Task: estimate the vdW-DF-cx result for olivine-type Tm₂ZnS₄.
Answer: volume 23 Å³ per atom
Experiment gives Tm2ZnS4 (Pnma) a volume of 23.21 Å³/atom (diffraction).